Calculated properties

We ran GGA-PBEsol on HfZrSe4 in Cmmm and found that its atomic volume is 26 A^3/atom. We ran GGA-PBEsol on NiRu3Si8 in Pm-3m and found that its atomic volume is 14 A^3/atom. When Ge3Si13 in Cm (+2% uniaxial strain along [100]) is calculated with SevenNet-0 (machine-learned potential), the atomic volume is 21 A^3/atom. When rock-salt HgTe in Fm-3m is calculated with GGA-PBEsol, the atomic volume is 27 A^3/atom. Experiment gives HgTe (F-43m) a volume of 33.85 Å³/atom (diffraction). When KSrCO3F in P-6m2, no. 187 (+3% equibiaxial strain in (11-20)) is calculated with PET-MAD-S 1.6 (machine-learned potential), the atomic volume is 17 A^3/atom. In experiments on unstrained KSrCO3F (P-6m2), the volume is 16.07 Å³/atom (293 K, diffraction). We ran GGA-PBE on WMnZn in Ama2 and found that its atomic volume is 13 A^3/atom. When WMoS2Te2 in P-6m2 (+0.5% uniaxial strain along [0001]) is calculated with PET-OMAD-S+D3(BJ) (machine-learned potential), the atomic volume is 19 A^3/atom. When KBiHf2O6 in I-42m, no. 121 is calculated with r²SCAN, the atomic volume is 13 A^3/atom. When Sr6CN2S in P4/mmm, no. 123 is calculated with SevenNet-0 (machine-learned potential), the atomic volume is 26 A^3/atom. When Sn2Ge3Te5 in C2/m, no. 12 is calculated with GGA-PBE, the atomic volume is 29 A^3/atom. We ran MACE-MPA-0 (machine-learned potential) on FePtNi6 in Pmm2, no. 25 (+2% equibiaxial strain in (010)) and found that its atomic volume is 12 A^3/atom. We ran optB86b-vdW on titanium mononitride (TiN) and found that its atomic volume is 9 A^3/atom. Experimentally, it has a volume of 9.51 Å³/atom (diffraction).